Simulation summary

r²SCAN+U predicts that Ca2O4V (Cmce, orthorhombic) has a largest atomic moment of 0.75 μB, a magnetisation of 0.00 T and a lead of parallel spins over the best other order of -41 meV per magnetic atom.
r²SCAN+rVV10 gives CoO4Te (Pnc2, orthorhombic) a largest atomic moment of 2.55 μB, a magnetisation of 0.00 T and a lead of parallel spins over the best other order of -20 meV per magnetic atom.
r²SCAN+rVV10 gives CaP2Se6V (P2/c, monoclinic) a largest atomic moment of 2.33 μB, a magnetisation of 0.00 T and a lead of parallel spins over the best other order of -117 meV per magnetic atom.
r²SCAN+U gives Rb2FeCl5 (P4/mmm) a largest atomic moment of 4.03 μB, a magnetisation of 0.00 T and a lead of parallel spins over the best other order of -106.2 meV per magnetic atom.
DFT-r2SCAN gives Ba2CuPdO4 (P21/m) a largest atomic moment of 0.48 μB, a magnetisation of 0.00 T and a lead of parallel spins over the best other order of -73 meV per magnetic atom.
DFT-r2SCAN predicts that F11Hf2NaV (C2/m, monoclinic) has a largest atomic moment of 2.26 μB, a magnetisation of 0.00 T and a lead of parallel spins over the best other order of -1 meV per magnetic atom.
r²SCAN+U+rVV10 predicts that Cl6CoPdRb2 (Fm-3m, cubic) has a largest atomic moment of 2.52 μB and a magnetisation of 0.05 T.
r²SCAN+rVV10 predicts that BrEuMgP (R-3m, rhombohedral) (remark: the magnetic order is undecided) has a largest atomic moment of 6.84 μB, a magnetisation of 0.76 T and a lead of parallel spins over the best other order of 0.0 meV per magnetic atom.
DFT-PBE predicts that BaBrCa2FeTe4 (I4/mcm, tetragonal) has a largest atomic moment of 3.29 μB, a magnetisation of 0.00 T and a lead of parallel spins over the best other order of -115.2 meV per magnetic atom.
r²SCAN+rVV10 predicts that Mn2PtGa2 (Cmmm) has a largest atomic moment of 3.93 μB, a magnetisation of 0.00 T, a size of the spin polarisation at Fermi level of 0.0 % and a lead of parallel spins over the best other order of -57 meV per magnetic atom.
DFT-PBE gives CuHf (Pm-3m, cubic) a largest atomic moment of 0.25 μB, a magnetisation of 0.19 T, a size of the spin polarisation at Fermi level of 20 % and a lead of parallel spins over the best other order of 11 meV per magnetic atom.
DFT-r2SCAN predicts that Co4Fe3O8Zn (Pmm2, orthorhombic) has a largest atomic moment of 3.49 μB and a magnetisation of 0.00 T.
DFT-r2SCAN gives MnMoO6Sr2 (R-3, rhombohedral) a largest atomic moment of 4.01 μB, a magnetisation of 0.00 T and a lead of parallel spins over the best other order of -38 meV per magnetic atom. Experiment gives MnMoO6Sr2 (P21/c) an ordered moment of 4.17 μB (for Mn, 1.8 K, neutron powder diffraction).
DFT-r2SCAN gives F6SiV (Fm-3m, cubic) a largest atomic moment of 2.30 μB, a magnetisation of 0.00 T and a lead of parallel spins over the best other order of -1 meV per magnetic atom.
DFT-r2SCAN predicts that CoLi3Ni3O8 (R-3m, rhombohedral) has a largest atomic moment of 0.67 μB, a magnetisation of 0.18 T, a size of the spin polarisation at Fermi level of 100 % and a lead of parallel spins over the best other order of 12 meV per magnetic atom.
DFT-r2SCAN gives EuCu2Sb2 (P4/nmm) a largest atomic moment of 6.87 μB, a magnetisation of 0.00 T, a size of the spin polarisation at Fermi level of 0.0 % and a lead of parallel spins over the best other order of -1 meV per magnetic atom. When EuCu2Sb2 (P4/nmm) is measured, the ordered moment is 7.08 μB (for Eu, give or take 0.15, at 0.4 K, by neutron diffraction, on a powder).
r²SCAN+rVV10 gives molybdenum(III) bromide (MoBr3) (P6_3/mcm, hexagonal) a largest atomic moment of 1.96 μB, a magnetisation of 0.00 T and a lead of parallel spins over the best other order of -155.6 meV per magnetic atom.
r²SCAN+U predicts that MnSiF6 (P-31c) has a largest atomic moment of 4.31 μB, a magnetisation of 0.00 T and a lead of parallel spins over the best other order of -1 meV per magnetic atom.
DFT-r2SCAN gives Fe2Na2O5 (P4/nmm, tetragonal) a largest atomic moment of 3.47 μB, a magnetisation of 0.00 T and a lead of parallel spins over the best other order of -187 meV per magnetic atom.
DFT-r2SCAN predicts that B8GdHf (Cmmm, orthorhombic) has a largest atomic moment of 6.94 μB, a magnetisation of 0.00 T, a size of the spin polarisation at Fermi level of 0.0 % and a lead of parallel spins over the best other order of -6 meV per magnetic atom.
DFT-r2SCAN gives Ba2Ir2Li2O9 (C2, monoclinic) a largest atomic moment of 0.96 μB and a magnetisation of 0.00 T.
r²SCAN+U gives Co4K3O8 (P4mm, tetragonal) a largest atomic moment of 2.63 μB, a magnetisation of 0.01 T and a size of the spin polarisation at Fermi level of 30 %.
r²SCAN+U gives FeInO5Zn2 (P6_3/mmc, hexagonal) a largest atomic moment of 3.80 μB, a magnetisation of 0.00 T and a lead of parallel spins over the best other order of -204 meV per magnetic atom.
r²SCAN+rVV10 gives PdSb4U2 (P-4m2, tetragonal) a largest atomic moment of 2.36 μB, a magnetisation of 0.00 T, a size of the spin polarisation at Fermi level of 0.0 % and a lead of parallel spins over the best other order of -42 meV per magnetic atom.